Simulation summary

r2SCAN0 gives KNdF4 (Pnma) (remark: 4f levels left out) a calculated band gap Eg of 10.77 eV.

r²SCAN predicts that a (111)-oriented surface of FeRu3 (Pm-3m) has a work function of 4.92 eV.

r²SCAN gives InHf3N5 (C2/m) a calculated band gap Eg of 1.26 eV.

r2SCAN+rVV10 gives metaboric acid (HBO2) (P212121) a formation energy of -2.02 eV per atom. Experimentally, HBO2 (phase not stated) has a formation enthalpy of -191.87 kcal/mol (298 K).

G₀W₀@HSE06 with spin-orbit coupling gives Ba5Bi2O2 (P4/mmm) an E_inv (G0W0, negative for inverted bands) of 0.65 eV, a G₀W₀ margin of the topological class of 0.65 eV and a persistent inversion energy in the single-shot GW approximation of 0.65 eV.

r²SCAN predicts that ThMn4C4 (I4/m) has a formation energy of -0.08 eV per atom.

r2SCAN+U predicts that CrRh3O6 (R3) has a largest atomic magnetic moment of 2.42 μB, a Js of 0.34 T and an energy gain of the FM state over the most stable alternative spin configuration of 1 meV per magnetic atom.

r²SCAN gives La2NbO5 (P4mm) a largest atomic magnetic moment of 0.18 μB, a Js of 0.00 T, an absolute DOS spin polarization at EF of 0.00 % and an energy gain of the FM state over the most stable alternative spin configuration of -20 meV per magnetic atom.

r2SCAN+rVV10 gives Fe2Ni2PdAs4 (Cm) a theoretical density of 7.84 g cm⁻³.

r2SCAN+U gives bixbyite-type chromium sesquioxide a magnetic moment per atom of 1.20 μB per atom.

PBEsol+DMFT at 300 K with a fixed double counting predicts that Hf3ZrCrFeAl6 (P3m1) (double counting: fixed, bands: pbesol, kelvin: 300) has a magnetic-ion share of the DMFT DOS at the gap edge where that share is smaller (0 if gapless or if a wide band sets the gap) of 0.00 %.

r2SCAN+rVV10 gives Ni2ZrS4 (P21/m) a magnetic moment per atom of 0.00 μB per atom.

PBEsol predicts that a (101)-oriented surface of Cr3Th4N8 (I4/mmm) has a γ_surf of 1.76 J m⁻².

r²SCAN gives FeNi2Ge2As (Pnma) a formation energy of -0.18 eV per atom.

r2SCAN+U gives nickel tungsten oxide (NiWO4) (P312) (remark: the magnetic order is undecided) a largest atomic magnetic moment of 1.69 μB, a Js of 0.12 T and an energy gain of the FM state over the most stable alternative spin configuration of -7.1 meV per magnetic atom. In experiments on NiWO4 (P2/c), the ordered moment is 2.25 μB (for Ni, by neutron diffraction, on a single crystal).

r²SCAN gives NbV3S8 (Cm) a magnetic moment per atom of 0.33 μB per atom.